{"compound": "sodium iron arsenide (NaFeAs)", "space_group": "P4/nmm", "system": "-2% uniaxial strain along [001]", "method": "PET-OMat-S (machine-learned potential)", "remark": "without LO-TO splitting", "highest-frequency Γ mode without LO–TO splitting [cm⁻¹]": 279, "lab value": "unstrained NaFeAs (P4/nmm): highest zone-centre phonon 281 cm⁻¹ (single crystal, polarised Raman scattering)"}
{"compound": "alpha-aluminum hydride", "system": "+2% uniaxial strain along [0001], other dimensions held", "method": "LDA", "remark": "without LO-TO splitting", "highest-frequency Γ mode without LO–TO splitting [cm⁻¹]": 1861}
{"compound": "AlTlSSe", "space_group": "R3m", "system": "+2.25% biaxial strain in the (0001) plane", "method": "PBEsol", "remark": "without LO-TO splitting", "highest-frequency Γ mode without LO–TO splitting [cm⁻¹]": 344}
{"compound": "Y2InSn5", "space_group": "I4/mmm", "method": "MACE-MPA-0 (machine-learned potential)", "remark": "without LO-TO splitting", "highest-frequency Γ mode without LO–TO splitting [cm⁻¹]": 141}
{"compound": "Ba2PCl", "space_group": "R-3m", "system": "+3% biaxial strain in the (10-10) plane, other dimensions held", "method": "PBEsol", "remark": "without LO-TO splitting", "highest-frequency Γ mode without LO–TO splitting [cm⁻¹]": 215}
{"compound": "C2Si3", "space_group": "R-3m", "method": "PET-OMat-S (machine-learned potential)", "remark": "without LO-TO splitting", "highest-frequency Γ mode without LO–TO splitting [cm⁻¹]": 1047}
{"compound": "BiAgSbI", "space_group": "R3m", "method": "LDA", "remark": "without LO-TO splitting", "highest-frequency Γ mode without LO–TO splitting [cm⁻¹]": 155}
{"compound": "LiGaF4", "space_group": "R-3m", "method": "SevenNet-0 (machine-learned potential)", "remark": "without LO-TO splitting", "highest-frequency Γ mode without LO–TO splitting [cm⁻¹]": 552}
{"compound": "SnSrLi2S4", "space_group": "I-42m", "method": "r2SCAN", "remark": "without LO-TO splitting", "highest-frequency Γ mode without LO–TO splitting [cm⁻¹]": 365}
{"compound": "SnNiCo", "space_group": "P3m1", "method": "PET-OMat-S (machine-learned potential)", "remark": "without LO-TO splitting", "highest-frequency Γ mode without LO–TO splitting [cm⁻¹]": 250}
{"compound": "NiCoTiSi6", "space_group": "P3m1", "method": "PET-OMat-S (machine-learned potential)", "remark": "without LO-TO splitting", "highest-frequency Γ mode without LO–TO splitting [cm⁻¹]": 394}
{"compound": "TiZrSrBaO6", "space_group": "F-43m", "method": "PBEsol", "remark": "without LO-TO splitting", "highest-frequency Γ mode without LO–TO splitting [cm⁻¹]": 806}
{"compound": "cubic strontium disilicide", "method": "r2SCAN", "remark": "without LO-TO splitting", "highest-frequency Γ mode without LO–TO splitting [cm⁻¹]": 411}
{"compound": "CdZnGe2O6", "space_group": "R3", "method": "MACE-MPA-0 (machine-learned potential)", "remark": "without LO-TO splitting", "highest-frequency Γ mode without LO–TO splitting [cm⁻¹]": 648}
{"compound": "wurtzite magnesium telluride", "space_group": "P63mc", "system": "+1% biaxial strain in the (0001) plane", "method": "PBE", "remark": "without LO-TO splitting", "highest-frequency Γ mode without LO–TO splitting [cm⁻¹]": 249}
{"compound": "Ba2ZrTiO6", "space_group": "Fm-3m", "system": "+2% biaxial strain in the (001) plane", "method": "PET-OMat-S (machine-learned potential)", "remark": "without LO-TO splitting", "highest-frequency Γ mode without LO–TO splitting [cm⁻¹]": 723}